DFT results

Task: estimate the DFT-PBEsol result for GeSi7 (Cm) (remark: without LO-TO splitting).
Answer: highest phonon wavenumber at q = 0 (without LO–TO splitting) 501 cm^-1

Q: What does r2SCAN+rVV10 give for PdGeTe4 (P2/m)?
A: The ΔE$_f$ is -0.13 eV per atom.

Task: estimate the DFT-PBEsol result for Hg$_2$Al$_3$GaSe$_4$ (Cm).
Answer: calculated density 5.401 g/cm³, lattice parameter a 22.33 Å, unit-cell parameter b 3.720 Å, unit cell dimension c 6.453 Å, lattice parameter β (conventional cell) 95.53 ° and average distance from Ga to its 4 nearest neighbors 2.478 Å

Q: What does DFT-r2SCAN give for Zr4InB2S (P-6m2)?
A: The phonon-limited basal-plane resistivity at 300 K is 31.40 μΩ·cm, the phonon-limited electrical resistivity ρ$_c$ at 300 K is 543.6 μΩ·cm, the λ is 0.799 and the average distance an electron travels between collisions at 300 K is 4.582 nm.

Q: What does DFT-PBEsol give for ordered Ba$_{0.5}$Ca$_{0.5}$Te (R3m)?
A: The static relative permittivity is 12.2.

Task: estimate the DFT-PBEsol result for HfCoNiSi3 (R3m).
Answer: elastic stiffness constant C$_{33}$ 265.3 GPa, elastic stiffness constant C$_{44}$ 50.54 GPa, Poisson's ratio (Voigt–Reuss–Hill average) 0.334, longitudinal sound velocity v$_l$ (polycrystalline) 5.879 km s⁻¹, aggregate shear-wave velocity V$_S$ 2.936 km s⁻¹ and elastic Debye temperature θ$_D$ 403.9 K

Task: estimate the MACE-MPA-0 (machine-learned potential) result for ordered K$_{0.75}$Na$_{0.25}$Cl (Cmmm).
Answer: G$_{VRH}$ 9.10 GPa, Hill-averaged Young's modulus 23.10 GPa, Poisson's ratio (Voigt–Reuss–Hill average) 0.270, longitudinal sound velocity v$_l$ (polycrystalline) 3.869 km s⁻¹, aggregate shear-wave velocity V$_S$ 2.172 km s⁻¹ and elastic Debye temperature θ$_D$ 230.7 K

Task: estimate the HISS result for lithium aluminium oxide (I$\bar{4}$2d).
Answer: mean atomic volume 10.0 Å3/atom
As measured, LiAlO2 (P41212) has a volume of 10.43 Å³/atom (345 K, diffraction).

Task: estimate the WC result for Rh$_3$Sn (P6$_3$/mmc).
Answer: electronic density of states near the Fermi level (within about 0.2 eV) 0.847 states/eV per atom

Q: What does PET-OMat-S (machine-learned potential) give for BaSn2Te3 (C2/c) (remark: without LO-TO splitting)?
A: The highest phonon wavenumber at q = 0 (without LO–TO splitting) is 140 cm^-1.

Q: What does HLE16 give for SrGaAlS$_4$ (P4/nbm)?
A: The CBM effective mass is 0.45 m_0.

Q: What does DFT-HSE06 give for CuHg$_2$GaTe$_3$S (Cm) (ε$_{biax}$ = +3.6% in the (001) plane)?
A: The mean atomic volume is 29.6 Å3/atom.

Q: What does DFT (LDA) give for HgGa$_2$S$_2$Se$_2$ (C2) (remark: doubtful: it includes the strain energy of another functional's geometry)?
A: The ΔE$_f$ is -0.56 eV per atom.

Task: estimate the RPA@r2SCAN result for Al$_2$B$_4$AsP$_3$Sb$_2$ (Cm).
Answer: ΔE$_f$ -0.12 eV per atom

Q: What does DFT (LDA) give for Ti3Si (Pm-3n) (remark: without LO-TO splitting)?
A: The highest phonon wavenumber at q = 0 (without LO–TO splitting) is 310 cm^-1.

Task: estimate the vdW-DF2 result for niobium(IV) fluoride (I4/mmm).
Answer: electronic density of states near the Fermi level (within about 0.4 eV) 0.650 states/eV per atom